Calculated properties

ErPd₂Sn, thin (110)-oriented layer, about 9 Å thick, with Li for the outermost Er; r2SCAN (remark: doubtful); net magnetic moment μ 0.36 Bohr magnetons per atom
Pt₂Ni₃ (I4/mmm), (110) facet, 5.7 Å film; PBEsol; net magnetic moment μ 0.55 Bohr magnetons per atom
Li2MgCoF6 (R3); mBEEF; net magnetic moment μ 0.30 Bohr magnetons per atom
Ba3FeSb2O6 (P-3m1); vdW-DF (remark: not the ground state); net magnetic moment μ 0.33 Bohr magnetons per atom
Fe₅WSi₄, thin (110)-oriented layer, about 8 Å thick (on the ordered crystal's own axes), with Cr for the outermost Fe; r2SCAN; net magnetic moment μ 0.52 Bohr magnetons per atom
Zr₃RuFe₂ (P4/mmm), (101) facet, 9.0 Å film; HSE06; net magnetic moment μ 0.37 Bohr magnetons per atom
CoAgCu (C2/m), (001) facet, 13.5 Å film; r2SCAN; net magnetic moment μ 0.62 Bohr magnetons per atom
Fe4B3 (C2/c), (001) surface, 3.7 Å film; PBEsol; net magnetic moment μ 0.97 Bohr magnetons per atom
MnFe₃Ni (Fmm2); MVS; net magnetic moment μ 2.39 Bohr magnetons per atom
Mg₂TiAu₃ (P4/mmm), (110) facet, 8.9 Å film; vdW-DF-C09; net magnetic moment μ 0.17 Bohr magnetons per atom
Nb₆MoCr (I4/mmm), (100) facet, 6.8 Å film; r2SCAN (remark: doubtful); net magnetic moment μ 0.13 Bohr magnetons per atom
ordered Fe₄NiIn₀.₅Ga₁.₅ (Pm); SOGGA11; net magnetic moment μ 1.17 Bohr magnetons per atom
Pt₄NiAg (P4/mmm); r2SCAN; net magnetic moment μ 0.31 Bohr magnetons per atom
CePd₂Si₂ (I4/mmm); HISS; net magnetic moment μ 0.20 Bohr magnetons per atom
YFe₂Ge₂ (I4/mmm), (100) facet, 7.9 Å film; PBEsol; net magnetic moment μ 0.56 Bohr magnetons per atom
Tl₂ReCl₆ (Fm-3m), (111) facet, 22.5 Å film; HSE06 (remark: not the ground state); net magnetic moment μ 0.33 Bohr magnetons per atom
La₃Co₃Bi (P6₃/m), (0001) facet, 10.6 Å film; HSE06; net magnetic moment μ 0.43 Bohr magnetons per atom
B1 CeSb; LDA (VWN); net magnetic moment μ 0.39 Bohr magnetons per atom [measured: saturation moment per atom 1 μB (field-aligned paramagnetic phase above the 1/3 plateau, single crystal, SQUID magnetometry)]
CrPt (P4/mmm); LDA; net magnetic moment μ 0.22 Bohr magnetons per atom
V₂Sn₃S₁₀ (C2/m), two-dimensional (2D) nanosheet, 2 layers; LDA; net magnetic moment μ 0.12 Bohr magnetons per atom
ordered Cs₀.₅Rb₀.₅GdSe₂ (P2/m); MS-PBEl; net magnetic moment μ 1.75 Bohr magnetons per atom
Co₄PdNi₃ (C2/m), (010) facet, 5.0 Å film; r2SCAN; net magnetic moment μ 1.31 Bohr magnetons per atom
MnFe₂F₈ (I-42m), (101) facet, 4.3 Å film; HSE06 (remark: not the ground state); net magnetic moment μ 1.36 Bohr magnetons per atom
Ba₈Ga₃FeSe₄ (Cm); HSE06; net magnetic moment μ 0.15 Bohr magnetons per atom